| Formula | Symmetry | Case | observed | Functional | Remark | Result |
|---|---|---|---|---|---|---|
| Heusler UNi$_{2}$Sn(110) surface | - | thickness t = 9.0 Å | - | DFT (PBEsol) | - | work function Φ 3.45 eV |
| Mg$_{6}$PtAg$_{2}$ | No. 164 | - | - | r2SCAN+SOC | doubtful: it includes the strain energy of another functional's geometry | heat of formation -0.29 eV/atom |
| TiIr$_{2}$RhAl$_{4}$(11$\bar{2}$0) surface | No. 166 | thickness t = 6.4 Å | - | HISS | not the ground state | work function Φ 4.89 eV |
| NaLi$_{5}$Te$_{2}$F$_{2}$ | No. 139 | - | - | WC | - | B$_{0}$ 42 GPa |
| TiCo$_{2}$Al$_{2}$(11$\bar{2}$0) surface | No. 160 | thickness t = 4.1 Å | - | EAM (force field) | doubtful: the cells may differ in a second way, such as a distortion that only some of them made, so their differences needn't come from the stated change | γ$_{surf}$ 1.56 J/m² |
| ilmenite-type ZnSiO3 | R-3 | Na substituting for Zn, 1 in 8 | - | MGGAC | - | total spin moment per cell 0.998 μB; largest atomic spin magnetic moment 0.059 μB |
| LiSr$_{4}$TaNb$_{2}$O$_{12}$ | No. 139 | - | - | DFT (PBEsol) | - | electron effective mass m* 0.75 m_e |
| Sn$_{3}$GeSe$_{4}$ | No. 6 | $\mathrm{Al_{Ge}}$ defect, substituted fraction x = 1/4 | - | DFT-LDA | - | computed E$_{LUMO}$ − E$_{HOMO}$ 0.000 eV |
| BaAuIn$_{2}$Ge(100) surface | No. 107 | thickness t = 4.7 Å | - | DFT (PBEsol) | - | γ$_{surf}$ 0.73 J/m² |
| Y6CSe3S2 | C2/m | - | - | PET-MAD-S 1.6 (machine-learned potential) | - | volume per atom 21.8 Å³/atom |
| AuCuSn$_{2}$(11$\bar{2}$0) surface | No. 148 | thickness t = 11.0 Å | - | r2SCAN+SOC | - | work function Φ 4.47 eV |
| InGa$_{2}$As$_{2}$Sb(010) surface | No. 8 | thickness t = 6.3 Å | - | DFT (r2SCAN) | - | ionization energy 5.10 eV |
| Ba$_{4}$SrZn$_{5}$(110) surface | No. 123 | thickness t = 5.6 Å | - | DFT (r2SCAN) | - | computed E$_{g}$ 0.00 eV |
| Ga2MnWO8 | Cmmm | - | - | DFT (PBEsol) | - | largest atomic spin magnetic moment 2.461 μB |
| Ga$_{8}$P$_{3}$As$_{5}$ | No. 160 | - | - | r2SCAN0 | - | computed maximum gap around the Fermi energy 2.711 eV; computed E$_{LUMO}$ − E$_{HOMO}$ 2.711 eV |
| HfNbCoSi2 | C2/m | (010) surface, 7.6 Å film | - | hybrid DFT (HSE06) | - | work function Φ 4.44 eV |
| TaSiC$_{2}$ | No. 115 | neutral $\mathrm{V_{C}}$ defect (next to 2 Si and 2 Ta), calculated in a cell of 32 atoms | - | DFT (r2SCAN) | - | near-Fermi-level density of states (DOS, window half-width ≈ 0.4 eV) 0.308 states/eV per atom |
| MgCd$_{7}$Ga | No. 42 | - | - | hybrid DFT (HSE06) | - | heat of formation -0.01 eV/atom |
| CaMg6VO8 | P4/mmm | neutral Mg vacancy (site 1 of 3), 32-atom cell | - | DFT (r2SCAN) | - | total spin moment per cell 4 μB; largest atomic spin magnetic moment 1.674 μB |
| Sr$_{2}$RuCuO$_{6}$ | No. 87 | - | - | DFT (r2SCAN) | doubtful: it relaxed to a cell whose proportions differ from the given one's by over 8% | magnetic moment per atom 0.40 μB/atom |
| alpha-PbO2-type SnO$_{2}$ | - | $\mathrm{Lu_{Sn}}$ defect, dopant: Lu, 12.5% | SnO2 (Pbcn): band gap = 3.74 eV (film, optical transmission) | hybrid DFT (HSE06) | - | computed maximum gap around the Fermi energy 2.749 eV; computed E$_{LUMO}$ − E$_{HOMO}$ 0.000 eV; total spin moment per cell 1 μB; largest atomic spin magnetic moment 0.250 μB |
| BeCdHgTe3 | Cm | (010) surface, 10.9 Å film | - | DFT (r2SCAN) | - | EA 3.71 eV |
| Sc$_{5}$Si$_{3}$ | No. 193 | - | a = 7.861, c = 5.812 Å (cell quoted from ICSD entry 23932) | DFT (r2SCAN) | - | a 7.888 Å; cell parameter along the c axis 5.833 Å |
| Cs$_{6}$Tl$_{3}$Ti$_{3}$Br$_{16}$Cl$_{2}$ | No. 107 | well-separated dopants | - | DFT (r2SCAN) | - | a 8.146 Å; cell parameter along the c axis 33.68 Å; shortest Cl–Cl distance 4.767 Å |